First-principles data

[rev-vdW-DF2] WRuSi [#157], neutral silicon vacancy (V(Si)) (9-fold site), 27-atom supercell, referenced to the pure elements (remark: doubtful: it includes the strain energy of another functional's geometry): formation energy E_f = 2.66 eV
[HSE06 hybrid DFT] ZrSSe [#164]: computed minimum vertical band gap = 1.922 eV
[PBE+D3(BJ)] antimony selenide [#62], 2D slab, 2-layer stack: average nearest-neighbor distance = 2.675 Å, thickness between the outermost atoms = 11.23 Å, average interlayer spacing = 5.966 Å
[DFT (PBE)] ZrTiSn2S8, 2D slab: mixing enthalpy ΔH_mix with respect to ZrSnS4 and TiSnS4 in the same 2D structure = 3.216 meV/atom
[DFT (PBEsol)] PtPdGeSi [#11]: lattice constant a = 5.617 Å, unit-cell parameter b = 3.607 Å, lattice parameter c = 6.080 Å, crystal density = 10.84 g/cm3, average nearest-neighbor distance = 2.446 Å, lattice angle β of the conventional cell = 90.01 deg
[SevenNet-0 (machine-learned potential)] hcp yttrium [#194], (0001) slab, 13.9 Å thin film: specific surface energy = 0.55 J m-2
[DFT-LDA] FeCo3PtNi3 [#25]: mean density of states in a window of roughly ±0.4 eV centred on EF = 1.244 states/eV per atom, spin polarisation in the vicinity of the Fermi level = -41.04 %, largest atomic spin magnetic moment = 2.609 μB
[DFT-LDA] ScNi2Si2 [#139], neutral silicon-on-nickel antisite defect (Si(Ni)), cell size N_atoms = 25: mean density of states in a window of roughly ±0.4 eV centred on EF = 0.524 states/eV per atom
[PBE+D3] ordered Sn0.75Ge0.25O2 [#71], neutral tin vacancy (V(Sn)) (site 2 of 2), cell size N_atoms = 24: total magnetization of the cell = 4 μB, largest atomic spin magnetic moment = 0.592 μB
[TPSS] ordered Sn0.2Si0.8C [#44], neutral silicon-on-carbon antisite defect (Si(C)) (next to 3 Si), cell size N_atoms = 30: computed maximum gap around the Fermi energy = 0.436 eV, computed ε(lowest unoccupied) − ε(highest occupied) = 0.436 eV
[WC] zinc telluride [#216], (1 1 0) slab, 13.1 Å thin film (remark: doubtful: it includes the strain energy of another functional's geometry): specific surface energy = 0.40 J m-2; vs measured: surface energy 0.56 J/m² ((110) face, fracture energy, fracture experiments)
[DFT (PBEsol)] magnesium metasilicate [#12], (1 0 0) slab, 18.5 Å thin film: EA = 3.31 eV
[PET-OMat-S (machine-learned potential)] Si5C3 [#215]: enthalpy of formation = 0.14 eV atom⁻¹
[rev-vdW-DF2] NbWTe4 [#187], iodine-on-tellurium substitution (I(Te)) (next to 3 W), 6.25% I doping: lattice constant a = 3.599 Å, lattice parameter c = 13.85 Å, average nearest-neighbor distance at the 3-coordinate dopant site = 2.774 Å, change in average atomic volume = -0.365 %
[PBE+D3] 3C-silicon carbide [#216], indium-on-silicon substitution (In(Si)), 1 in every 27 substituted (remark: doubtful: it includes the strain energy of another functional's geometry): substitution energy = 4.43 eV
[HSE06@PBE] Re3S4Cl [#2], 2D slab, layer count 1: E_vac − E_VBM = 7.19 eV
[DFT (PBEsol)] β-lithium phosphate [#31]: cell volume per atom = 9.6 Å^3/atom; vs measured: volume 9.72 Å³/atom (diffraction)
[r2SCAN meta-GGA] NbMo2 [#69], (1 0 0) slab, 8.0 Å thin film (remark: doubtful: it includes the strain energy of another functional's geometry): specific surface energy = 3.26 J m-2
[DFT (PBE)] Zr2Co21B6 [Fm-3m], neutral Co vacancy (12-fold site), 29-atom cell: mean density of states in a window of roughly ±0.4 eV centred on EF = 1.010 states/eV per atom, spin polarisation in the vicinity of the Fermi level = -48.48 %, total magnetization of the cell = 18.66 μB, largest atomic spin magnetic moment = 1.286 μB
[r2SCAN meta-GGA] W2MoN3 [#187]: mean density of states in a window of roughly ±0.2 eV centred on EF = 0.533 states/eV per atom
[PET-OMat-S+D3(BJ) (machine-learned potential)] Cu2InGaS4 [#82], lead-on-copper substitution (Pb(Cu)) (site 1 of 2), 1 in every 8 substituted: substitution energy = 1.53 eV
[PBE0] ZrGeSi4N8 [#6]: computed electronic band gap = 4.70 eV
[MACE-MPA-0 (machine-learned potential)] ditantalum nitride [#141] (remark: doubtful: it relaxed to a cell whose proportions differ from the given one's by over 8%): cell volume per atom = 13.3 Å^3/atom
[DFT-LDA] Li6GeMoO8 [#3], neutral lithium vacancy (V(Li)) (site 5 of 6), cell size N_atoms = 32: computed maximum gap around the Fermi energy = 2.251 eV, computed ε(lowest unoccupied) − ε(highest occupied) = 0.000 eV
[PBE+D3(BJ)] ZrSnS3Se [#156], indium-on-tin substitution (In(Sn)), 1 in every 4 substituted (remark: doubtful): total magnetization of the cell = 0.308 μB, largest atomic spin magnetic moment = 0.031 μB
[PET-OMat-S (machine-learned potential)] NiSnAs2 [#160]: VRH shear modulus G = 14.84 GPa, modulus of elasticity (Hill average) = 41.41 GPa, elastic modulus C11 = 90.76 GPa, elastic modulus C12 = 56.67 GPa, elastic modulus C13 = 49.50 GPa, elastic modulus C33 = 98.87 GPa
[DFT (PBEsol)] Nb3WO8 [#12]: lattice constant a = 9.891 Å, unit-cell parameter b = 5.640 Å, lattice parameter c = 4.939 Å, crystal density = 7.117 g/cm3, average nearest-neighbor distance = 1.999 Å, lattice angle β of the conventional cell = 90.21 deg
[HSE06 hybrid DFT] pyrite platinum diphosphide, (0 0 1) slab, 11.4 Å thin film (remark: doubtful: the step to a band edge, which was taken from another method's bands, may not hold here): computed minimum vertical band gap = 0.510 eV
[SevenNet-0 (machine-learned potential)] Si2CGe [#31], (1 0 0) slab, 12.4 Å thin film: specific surface energy = 0.91 J m-2
[AM05] willemite-II Si3N4 [I-43d], V substituting for Si, 1 in 12 (remark: doubtful: it includes the strain energy of another functional's geometry): substitution energy = 1.67 eV
[DFT (PBEsol)] wurtzite cadmium telluride, neutral cadmium-on-tellurium antisite defect (Cd(Te)), in the tellurium-rich limit, using a cell of 36 atoms (remark: doubtful: it includes the strain energy of another functional's geometry): formation energy E_f = 4.08 eV
[DFT (PBE)] ordered Ta0.5Nb0.5C [#166], (11-20) slab, 4.7 Å thin film: vacuum work function = 4.17 eV